| compound | symmetry | case | measured | functional | remark | result |
|---|---|---|---|---|---|---|
| graphite (C) | P6_3/mmc | - | - | r²SCAN+rVV10 | doubtful | wavenumber of the lowest-lying optical phonon at the Brillouin zone centre (negative if imaginary) 40.43 cm⁻¹ |
| ZnSnO3 (zinc tin oxide) | R3c | under biaxial strain of -2.4% in the (0001) plane | - | rev-vdW-DF2 | - | hole effective mass (harmonic mean over directions) 1.938 mₑ; E(ε) − E(0) 12.44 meV per atom; mean in-plane stress (negative in compression) -8.023 GPa |
| MgZn2O3 (magnesium zinc oxide) | P3m1 | external pressure of 12 GPa | - | DFT-PBEsol | without LO-TO splitting | ω_max(Γ) 640 cm⁻¹ |
| SrCaAsI | Pmm2 | under biaxial strain of +0.5% in the (001) plane | - | PET-OMat-S+D3(BJ) (machine-learned potential) | - | V/N 43.5 Å3/atom |
| GeTiCSn | P3m1 | - | - | PBEsol+SOC | - | electronic density of states near the Fermi level (within about 0.2 eV) 0.686 states/eV per atom; average Fermi velocity 2.714 10⁵ m/s |
| ordered W0.5Mo0.5Te2 | P-6m2 | external pressure of 4 GPa | - | DFT-HSE06 | - | computed minimum direct energy gap 1.391 eV |
| ordered Sn0.2Si0.8C | R3m | - | - | PET-OMat-S (machine-learned potential) | - | V/N 11.6 Å3/atom |
| CsCu3S2 | P-3m1 | - | - | DFT-HSE06 | - | computed minimum direct energy gap 2.723 eV |
| MnP-type CrAs | - | - | volume 15.57 Å³/atom (diffraction) | DFT-PBE | - | V/N 16.1 Å3/atom |
| trigonal LiNbO3 | - | initial symmetry: Cc (No. 9) | density 4.64 g/cm³ (trigonal 3m, single crystal), a = 5.147, c = 13.856 Å (trigonal, distorted ilmenite type, single crystal) | DFT-PBEsol | - | volumetric mass density 4.673 g cm⁻³; average nearest-neighbor distance 1.917 angstrom; a-axis lattice constant 5.133 angstrom; lattice parameter c 13.81 angstrom; d_min(Nb–any atom) 1.884 angstrom |
| PbS | P63mc | - | PbS (Fm-3m): band gap 0.42 eV (300 K) | DFT-PBE | - | computed band gap Eg 1.39 eV |
| SrFe2HfO6 | R3 | +3% biaxial strain in the (0001) plane, other dimensions held | - | mBJ | - | computed minimum direct energy gap 2.554 eV |
| In3Al2As2Sb3 | Imm2 | -2.25% biaxial strain in the (001) plane | - | PW91 | - | computed band gap Eg 0.00 eV |
| B2 CoAl | Pm-3m | constrained to the CoFe lattice | unstrained CoAl (B2, Pm-3m): Young's modulus 294 GPa | CHGNet 0.3.0 (machine-learned potential) | - | G_Hill 64.66 GPa; VRH-averaged elastic modulus E 174.4 GPa; C11 260.2 GPa; C12 158.6 GPa; C44 75.98 GPa; polycrystalline Poisson's ratio ν (Hill average) 0.349 |
| Sn2CSi5 | Cmm2 | - | - | DFT-PBEsol | - | E_f 0.34 eV atom⁻¹ |
| KAg2PS4 | I-42m | - | - | LAK | doubtful: it includes the strain energy of another functional's geometry | E_f -0.67 eV atom⁻¹ |
| Al2B4N5P | P3m1 | - | - | DFT (LDA) | - | me* 0.19 mₑ |
| ordered WS1.75Se0.25 | P3m1 | - | - | MACE-MPA-0+D3(BJ) (machine-learned potential) | - | V/N 18.2 Å3/atom |
| β-quartz SiO2 | - | under biaxial strain of -0.8% in the (0001) plane | unstrained SiO2 (quartz, P3121): band gap 9.0 eV (approximate) | DFT-PBE | - | computed band gap Eg 5.72 eV |
| ordered Sn0.125Si0.875C | Pm | - | - | DFT-r2SCAN | - | computed band gap Eg 1.89 eV |
| PbMgSSe | P4/mmm | - | - | PET-OMat-S (machine-learned potential) | - | G_Hill 31.26 GPa; VRH-averaged elastic modulus E 78.55 GPa; C11 88.52 GPa; C12 49.79 GPa; C13 18.55 GPa; C33 133.7 GPa |
| Ti2O3 | R-3m | at 3 GPa | - | DFT-PBE | - | wavenumber of the lowest-lying optical phonon at the Brillouin zone centre (negative if imaginary) -166.9 cm⁻¹ |
| IrPtSi2 | Pmn21 | -0.75% uniaxial strain along [010] | - | DFT-PBEsol | - | a-axis lattice constant 3.550 angstrom; cell length b 5.383 angstrom; lattice parameter c 6.034 angstrom; volumetric mass density 12.77 g cm⁻³; average nearest-neighbor distance 2.402 angstrom; shortest bond length from Pt to its first coordination sphere 2.399 angstrom |
| Ru | - | [0001], [1-100] shear strain component = +1.12% | - | MACE-MPA-0 (machine-learned potential) | - | E(ε) − E(0) 1.026 meV per atom; shear stress 2.108 GPa |
| YAlN2 (yttrium aluminum nitride) | P4/mmm | constrained to the YScN2 lattice | - | PET-OMat-S (machine-learned potential) | - | C44 132.8 GPa |
| Li3SbNi2O6 | C2/m | C2/m ordering, 56% unlike pairs | Li3SbNi2O6 (C2/m): ordered moment 1.62 μB (for Ni, low-temperature neutron powder diffraction) | SCAN | - | maximum local spin moment 1.657 μB |
| PbSnS2 (lead tin sulfide) | R-3m | under biaxial strain of +1% in the (11-20) plane | - | DFT (LDA) | - | V/N 24.1 Å3/atom |
| ordered WS0.5Se1.5 | P3m1 | - | - | DFT-HSE06 | - | computed minimum direct energy gap 1.820 eV |
| MoPt2 intermetallic | Immm | [001], [010] shear strain component = +4.5% | - | DFT (LDA) | - | computed band gap Eg 0.00 eV |
| BiSeCl | Pnma | constrained to the BiSCl lattice | - | r²SCAN+D4 | - | computed band gap Eg 1.52 eV |
| TiMo2C3 (titanium molybdenum carbide) | P-6m2 | under biaxial strain of +1.5% in the (0001) plane | - | DFT-PBE | - | V/N 10.7 Å3/atom |
| Sc3In2Ga3 intermetallic | P-6m2 | uniaxially strained by +2% along [0001] | - | DFT-PBEsol | - | electronic density of states near the Fermi level (within about 0.2 eV) 0.846 states/eV per atom |